| Formula | Space group | System | Functional | Remark | Average volume per atom [Å³ per atom] | measured |
|---|---|---|---|---|---|---|
| HfZr3O8 | Pm-3m | - | DFT (PBEsol) | - | 10.7 | - |
| γ-GaSe | R3m | - | SevenNet-0+D3(BJ) (machine-learned potential) | - | 24.8 | GaSe (P63/mmc): volume = 24.13 Å³/atom (diffraction) |
| monoclinic Pd2CuSn | P2_1/m | - | DFT (PBEsol) | - | 15.2 | - |
| hcp Au | P63/mmc | - | SCAN | - | 17.1 | volume = 17.77 Å³/atom (diffraction) |
| cubic BaHF | F-43m | - | DFT (PBEsol) | - | 19.8 | - |
| rhombohedral SnSi5C6 | R3 | -1.5% uniaxial strain along [1-100] | DFT (PBE) | - | 11.3 | - |
| orthorhombic AgGaSiO4 | I2_12_12_1 | at 3 GPa | PET-MAD-S 1.6 (machine-learned potential) | - | 11.8 | - |
| Mn5Si3-type Ta5Si3 | - | - | DFT (PBEsol) | - | 15.7 | Ta5Si3 (I4/mcm): volume = 15.76 Å³/atom (diffraction) |
| rhombohedral In2Ga2N3F3 | R3 | - | PET-MAD-S 1.6 (machine-learned potential) | - | 13.6 | - |
| La4Ti2VO12 | P-1 | - | PBE+U | - | 12.5 | - |
| rhombohedral InBP2 | R3m | at 6 GPa | DFT (PBEsol) | - | 16.6 | - |
| trigonal HfTa2C3 | P-3m1 | - | MACE-MPA-0 (machine-learned potential) | - | 11.5 | - |
| Y2Hf2O7 pyrochlore | - | +0.5% uniaxial strain along [110] | PET-OMat-S (machine-learned potential) | - | 13.2 | - |
| α-PbO2-type GeO2 | - | - | SevenNet-l3i5 (machine-learned potential) | - | 9.5 | GeO2 (P42/mnm): volume = 9.22 Å³/atom (diffraction) |
| cubic ordered Ba0.5Sr0.5TiO3 | Fm-3m | - | DFT (PBE) | - | 12.7 | - |
| α-BiFeO3 | - | -1.5% biaxial strain in the (0001) plane | SevenNet-0 (machine-learned potential) | - | 12.6 | unstrained BiFeO3 (R3c): volume = 12.36 Å³/atom (296 K, diffraction) |
| orthorhombic ordered SrHf0.5Ti0.5O3 | Amm2 | - | MACE-MPA-0 (machine-learned potential) | - | 13.4 | - |
| monoclinic Sn4Ge3C | Pm | - | PET-OMAD-S (machine-learned potential) | - | 25.0 | - |
| rhombohedral MgGeN2 | R3m | - | DFT (r2SCAN) | - | 11.9 | - |
| trigonal LiSbO2 | P3m1 | at 4 GPa | PET-MAD-S 1.6+D3(BJ) (machine-learned potential) | doubtful: it relaxed to a cell whose proportions differ from the given one's by over 8% | 14.6 | - |
| monoclinic ZrPtS4 | C2/m | -1.5% biaxial strain in the (100) plane | optB88-vdW | - | 20.6 | - |
| stage-1 RbC8 | - | -2.25% uniaxial strain along [010] | PET-OMAD-S (machine-learned potential) | - | 12.9 | - |
| hexagonal TaMoN2 | P-6 | +2% uniaxial strain along [11-20] | DFT (PBE) | - | 11.4 | - |
| anatase-type ZrO2 | I4_1/amd | -2% biaxial strain in the (110) plane | PET-MAD-S 1.6+D3(BJ) (machine-learned potential) | - | 14.1 | unstrained ZrO2 (P21/c): volume = 11.73 Å³/atom (298 K, diffraction) |
| monoclinic CoAgAl | Pm | at 2.5 GPa | DFT (PBE) | - | 14.2 | - |
| monoclinic WSeTe | Cm | -0.8% biaxial strain in the (001) plane | rVV10 | - | 23.7 | - |
| TlGaPAs | Pmm2 | - | DFT (PBE) | - | 26.1 | - |
| L12 ScAl3 | - | at 4 GPa | DFT (r2SCAN) | - | 16.4 | - |
| NiAs-type ScTe | - | - | PET-OMat-S (machine-learned potential) | - | 26.0 | - |
| trigonal RhAl2Ni | P3m1 | - | DFT (PBE) | - | 13.9 | - |
| tetragonal ordered Mg0.5Cd0.5O | P4/mmm | - | DFT (PBEsol) | - | 11.6 | - |
| Na3As | Fm-3m | -1.5% uniaxial strain along [110] | optB88-vdW | - | 22.4 | unstrained Na3As (P63/mmc): volume = 25.17 Å³/atom (diffraction) |